According to HSE06, ZrTiNb4Cd2 (space group P-4m2) (1 + 1 superlattice) has a V/N of 18.7 Å3/atom. According to PET-OMat-S (machine-learned potential), trigonal AgPtB (space group P3̄m1, no. 164) (superlattice, 4/4 stacking) has a V/N of 13.6 Å3/atom. At the PBEsol level, hexagonal manganese (space group P6/mmm, no. 191) shows a V/N of 10.4 Å3/atom. As measured, Mn (I-43m) has a volume of 12.21 Å³/atom (298 K, diffraction). According to PBEsol, orthorhombic lanthanum tantalate has a V/N of 13.5 Å3/atom. In the lab, it shows a volume of 13.63 Å³/atom (diffraction). At the r²SCAN level, triclinic Rb₂TeSeS₄ (space group P1, no. 1) shows a V/N of 31.8 Å3/atom. According to r²SCAN, monoclinic TiWCoAg (space group Pm, no. 6) has a V/N of 14.9 Å3/atom. According to SevenNet-0+D3(BJ) (machine-learned potential), monoclinic CaMgSn₂O₆ (space group C2/m, no. 12) (superlattice, 2/2 stacking) has a V/N of 11.7 Å3/atom. At the PET-OMat-S (machine-learned potential) level, hexagonal BaMg₃Ag₂ (space group P6/mmm, no. 191) shows a V/N of 26.1 Å3/atom. At the PET-OMat-S (machine-learned potential) level, orthorhombic Cu₂SnSTe₂ (space group Imm2, no. 44) shows a V/N of 26.3 Å3/atom. According to r²SCAN, orthorhombic GeScBiS₂Te₂ (space group Imm2, no. 44) (superlattice, 1/1 stacking) has a V/N of 28.4 Å3/atom. At the r²SCAN level, Ni2BC (space group C2/m) (2 + 2 superlattice) shows a V/N of 8.1 Å3/atom. At the PBEsol level, cubic Sr₂FeRuO₆ (space group Fm3̄m, no. 225) (remark: doubtful) shows a V/N of 11.6 Å3/atom.